First-principles data

LDA gives tetragonal Co3Pd2 in I4/mmm (non-spin-polarized) a density of states within about 0.4 eV of the Fermi level of 2.315 states/eV per atom.
vdW-DF gives beta-Mn2V2O7 in C2/m (+2.4% uniaxial strain along [010], other dimensions held) a calculated band gap of 0.72 eV. As measured, unstrained Mn2V2O7 (beta, monoclinic thortveitite-like, C2/m) has a band gap of 1.75 eV (powder, UV-vis diffuse reflectance).
rSCAN predicts that Ca2AlTaO6 in P4/mmm has a hole mass (harmonic mean over directions) of 1.216 m_e.
RPBE+SOC gives trigonal InGaAlP3 in P3m1 (at the lattice parameters of InGaAlAs3) a calculated smallest direct gap of 0.477 eV.
PBEsol gives orthorhombic ordered Hf0.5Ti0.5O2 in Pmn2_1 (external pressure of 2 GPa) a volume of 11.3 Å³ per atom.
PBE predicts that tetragonal Y2MnFeO6 in P4/mmm (at the lattice parameters of La2MnFeO6) has a mean distance to the nearest neighbour of 2.090 Å and a mean distance from the Y site to its 12 nearest neighbours of 2.745 Å.
PET-OMat-S (machine-learned potential) predicts that tetragonal Pb2ZrSnO6 in P4mm (biaxially strained by -1.5% in the (100) plane) has an energy relative to the unstrained cell of 5.281 meV/atom and a mean in-plane stress, positive in tension of -4.030 GPa.
LDA predicts that tetragonal YSc2InN4 in I-4m2 (-3% uniaxial strain parallel to [110]) has an energy relative to the unstrained cell of 11.74 meV/atom and a uniaxial stress, positive in tension of -10.55 GPa.
PET-OMat-S (machine-learned potential) gives trigonal CoNi7Si4 in P-3m1 a lowest optical phonon at the zone centre (negative if imaginary) of 78.92 cm⁻¹.
r²SCAN gives a nanosheet of ZrSSe a calculated band gap of 1.12 eV.
r²SCAN predicts that rhombohedral antimony in R-3m (biaxially strained by +1% in the (0001) plane) has a calculated band gap of 0.00 eV. When unstrained Sb (amorphous) is measured, the band gap is 0.1 eV.
LDA predicts that monoclinic Pb5Si3C2 in Cm (remark: doubtful: it includes the strain energy of another functional's geometry) has a formation energy of 0.50 eV per atom.
SevenNet-l3i5+D3(BJ) (machine-learned potential) gives rhombohedral Li2GaAlGe2 in R3m ([11-20], [0001] shear strain component = +3.6%) (remark: without LO-TO splitting) a highest zone-center phonon frequency of 349 cm⁻¹.
HSE06@PBE gives a nanosheet of CdPb5O6 (+1% in-plane uniaxial strain perpendicular to the shortest lattice vector) (remark: doubtful) an electron affinity of 2.11 eV.
GW (G0W0@PBE) gives hexagonal InScO3 in P6_3/mmc a calculated band gap of 3.32 eV.
PET-OMat-S (machine-learned potential) gives orthorhombic Ga3PBiSb in Imm2 a shear modulus (Hill average) of 28.09 GPa and a Young's modulus (Hill average) of 70.31 GPa.